DFT results

At the LDA level, a substitutional As impurity at the S site in WMoS2Se2 (P-6m2) (1/8 substitution) shows a calculated largest eigenvalue gap in the neighborhood of the Fermi level of 0.499 eV and a calculated gap between the highest occupied and lowest unoccupied levels of 0.000 eV. As measured, WMoS2Se2 (alloy, P63/mmc) has an optical gap of 1.74 eV (nanostructure, UV-Vis absorbance). At the r2SCAN level, a neutral N vacancy (site 5 of 8) in GeSi5N8 (Pm) (28-atom host supercell) (remark: doubtful) shows a calculated largest eigenvalue gap in the neighborhood of the Fermi level of 1.133 eV. At the HSE06@PBE level, H2CdO2 (P-3m1) shows a calculated largest eigenvalue gap in the neighborhood of the Fermi level of 3.216 eV and a calculated gap between the highest occupied and lowest unoccupied levels of 3.216 eV. In the lab, H2CdO2 (P-3m1) shows a band gap of 4.45 eV (nanostructure, 40 nm, optical absorption). According to WC, a neutral S vacancy (site 5 of 6) in CdHgS2 (P3m1) (36-atom cell) has a calculated largest eigenvalue gap in the neighborhood of the Fermi level of 0.637 eV and a calculated gap between the highest occupied and lowest unoccupied levels of 0.637 eV. At the LDA level, Mg2ScGa3O8 (Cm) shows a calculated largest eigenvalue gap in the neighborhood of the Fermi level of 2.334 eV and a calculated gap between the highest occupied and lowest unoccupied levels of 2.334 eV. At the HSE06@PBE level, a substitutional Zn impurity at the Mg site (next to 1 S and 3 Te) in Mg3S2Te (P3m1) (1/12 substitution) shows a calculated largest eigenvalue gap in the neighborhood of the Fermi level of 2.131 eV and a calculated gap between the highest occupied and lowest unoccupied levels of 2.131 eV. According to HSE06@PBE, a substitutional Br impurity at the Cl site (site 4 of 8) in MgZn3Cl8 (P1) (1/16 substitution) has a calculated largest eigenvalue gap in the neighborhood of the Fermi level of 5.455 eV and a calculated gap between the highest occupied and lowest unoccupied levels of 5.455 eV. At the PBE level, a neutral In antisite on the Ga site in In2GaAlP4 (P-42m) (32-atom host supercell) shows a calculated largest eigenvalue gap in the neighborhood of the Fermi level of 1.221 eV and a calculated gap between the highest occupied and lowest unoccupied levels of 1.221 eV. Experimentally, undoped Al0.25Ga0.25In0.5P (alloy, F-43m) has a band gap of 2.25 eV (disordered alloy, at direct-indirect crossover composition). According to HSE06@PBE, a neutral Ga-on-In antisite (site 1 of 2) in In2GaAlO6 (R3) (40-atom cell) has a calculated largest eigenvalue gap in the neighborhood of the Fermi level of 3.777 eV and a calculated gap between the highest occupied and lowest unoccupied levels of 3.777 eV. At the revPBE+D3(BJ) level, a substitutional In impurity at the Cd site (site 2 of 2) in MgCd2Zn3O6 (Cm) (1/6 substitution) shows a calculated largest eigenvalue gap in the neighborhood of the Fermi level of 0.503 eV and a calculated gap between the highest occupied and lowest unoccupied levels of 0.000 eV. According to WC, BC2N (P2221) (under -0.8% of biaxial strain in the (010) plane) has a calculated largest eigenvalue gap in the neighborhood of the Fermi level of 2.133 eV and a calculated gap between the highest occupied and lowest unoccupied levels of 2.133 eV. As measured, unstrained BC2N (phase not stated) has a band gap of 2.0 eV. At the HSE06 level, Se substituting for S in wurtzite CdS (P63mc) (1 in 18) shows a calculated largest eigenvalue gap in the neighborhood of the Fermi level of 2.297 eV and a calculated gap between the highest occupied and lowest unoccupied levels of 2.297 eV. Experimentally, undoped CdS (wurtzite, P63mc) has a band gap of 2.42 eV (at Γ). At the HSE06@PBE level, a neutral Al-on-Ga antisite in GaAl2As3 (I-4m2) (30-atom cell) shows a calculated largest eigenvalue gap in the neighborhood of the Fermi level of 2.081 eV and a calculated gap between the highest occupied and lowest unoccupied levels of 2.081 eV. According to WC, the neutral O self-interstitial in MgCdZnO3 (P2_1/m) (24-atom host supercell) has a calculated largest eigenvalue gap in the neighborhood of the Fermi level of 1.126 eV and a calculated gap between the highest occupied and lowest unoccupied levels of 1.126 eV. According to PBEsol, a neutral Be antisite on the S site (site 1 of 3) in CdBe4S3Se2 (R3m) (40-atom host supercell) (remark: doubtful: the moment doesn't fit the electron count, so bands are partly filled on this k-mesh) has a calculated largest eigenvalue gap in the neighborhood of the Fermi level of 0.275 eV. According to TPSS, a substitutional Sn impurity at the Al site (site 2 of 4) in GaAl2P3 (P1) (1/8 substitution) has a calculated largest eigenvalue gap in the neighborhood of the Fermi level of 1.252 eV and a calculated gap between the highest occupied and lowest unoccupied levels of 0.000 eV. At the HSEsol level, Sc2GaAlO6 (R3) shows a calculated largest eigenvalue gap in the neighborhood of the Fermi level of 6.199 eV and a calculated gap between the highest occupied and lowest unoccupied levels of 6.199 eV. According to HSE06@PBE, a substitutional As impurity at the O site in sinoite (Si2N2O) (1/6 substitution) has a calculated largest eigenvalue gap in the neighborhood of the Fermi level of 2.993 eV, a calculated gap between the highest occupied and lowest unoccupied levels of 1.880 eV, a cell spin magnetic moment of 1 Bohr magnetons and a maximum site-projected spin moment of 0.304 Bohr magnetons. At the mBJ level, a neutral Sn vacancy (4-fold site) in spinel Sn3N4 (Fd-3m) (28-atom cell) (remark: doubtful) shows a calculated largest eigenvalue gap in the neighborhood of the Fermi level of 0.346 eV. Experimentally, undoped Sn3N4 (γ, spinel, Fd-3m) has a band gap of 1.55 eV. At the r2SCAN level, YSc2N3 (C2/m) shows a calculated largest eigenvalue gap in the neighborhood of the Fermi level of 0.368 eV and a calculated gap between the highest occupied and lowest unoccupied levels of 0.368 eV. At the PBE0@PBE level, Cd8Se5Te3 (Cm) shows a calculated largest eigenvalue gap in the neighborhood of the Fermi level of 1.658 eV and a calculated gap between the highest occupied and lowest unoccupied levels of 1.658 eV. At the r2SCAN0 level, 2H-WSe2 (biaxially strained by +0.8% in the (0001) plane) shows a calculated largest eigenvalue gap in the neighborhood of the Fermi level of 2.188 eV and a calculated gap between the highest occupied and lowest unoccupied levels of 2.188 eV. In the lab, unstrained WSe2 (layer-type, P63/mmc) shows a band gap of 1.2 eV. At the B3LYP level, a neutral Al vacancy in zinc-blende AlP (54-atom host supercell) (remark: doubtful: the step to a band edge, which was taken from another method's bands, may not hold here) shows a calculated largest eigenvalue gap in the neighborhood of the Fermi level of 1.430 eV and a calculated gap between the highest occupied and lowest unoccupied levels of 1.430 eV. As measured, undoped AlP (F-43m) has a band gap of 2.43 eV. At the r2SCAN level, a substitutional N impurity at the O site (site 5 of 7) in SnP2O7 (P-1) (1/28 substitution) shows a calculated largest eigenvalue gap in the neighborhood of the Fermi level of 2.275 eV and a calculated gap between the highest occupied and lowest unoccupied levels of 1.881 eV. At the HSE06@PBE level, a neutral P antisite on the As site in GaAlPAs (P3m1) (36-atom host supercell) shows a calculated largest eigenvalue gap in the neighborhood of the Fermi level of 1.872 eV and a calculated gap between the highest occupied and lowest unoccupied levels of 1.872 eV. At the HSE06@PBE level, a neutral Al-on-Ga antisite (site 1 of 3) in GaAlSb2 (Cm) (36-atom cell) shows a calculated largest eigenvalue gap in the neighborhood of the Fermi level of 1.090 eV and a calculated gap between the highest occupied and lowest unoccupied levels of 1.090 eV. At the HSE06@PBE level, a neutral O interstitial in SiO2 (P-1) (36-atom cell) shows a calculated largest eigenvalue gap in the neighborhood of the Fermi level of 6.922 eV and a calculated gap between the highest occupied and lowest unoccupied levels of 6.922 eV. In the lab, undoped SiO2 (quartz, P3121) shows a band gap of 9.0 eV (approximate). At the HSE06@PBE level, defect chalcopyrite CdGa2Se4 shows a calculated largest eigenvalue gap in the neighborhood of the Fermi level of 2.263 eV and a calculated gap between the highest occupied and lowest unoccupied levels of 2.263 eV. Experimentally, it has a band gap of 2.43 eV (defect chalcopyrite, 298 K). At the PBE+D4 level, In2SeS (P-6m2) shows a calculated largest eigenvalue gap in the neighborhood of the Fermi level of 0.569 eV and a calculated gap between the highest occupied and lowest unoccupied levels of 0.569 eV. At the PBEsol level, a neutral N vacancy (next to 4 In) in InAlN2 (P3m1) (32-atom cell) (remark: doubtful: the moment doesn't fit the electron count, so bands are partly filled on this k-mesh) shows a calculated largest eigenvalue gap in the neighborhood of the Fermi level of 0.899 eV and a calculated gap between the highest occupied and lowest unoccupied levels of 0.000 eV. Measurements on Al0.5In0.5N (alloy, wurtzite, P63mc) find an optical gap of 2.56 eV (film, sputtered on sapphire, degenerate n-type 10^20-10^21 cm-3, Burstein-Moss shifted). At the PBE0@PBE level, NbPO5 (P4/nmm) shows a calculated largest eigenvalue gap in the neighborhood of the Fermi level of 6.079 eV and a calculated gap between the highest occupied and lowest unoccupied levels of 6.079 eV. At the HSE03 level, B substituting for C in CaZnC2O6 (R-3) (1 in 8) shows a calculated largest eigenvalue gap in the neighborhood of the Fermi level of 5.085 eV, a calculated gap between the highest occupied and lowest unoccupied levels of 0.799 eV, a cell spin magnetic moment of 1 Bohr magnetons and a maximum site-projected spin moment of 0.203 Bohr magnetons.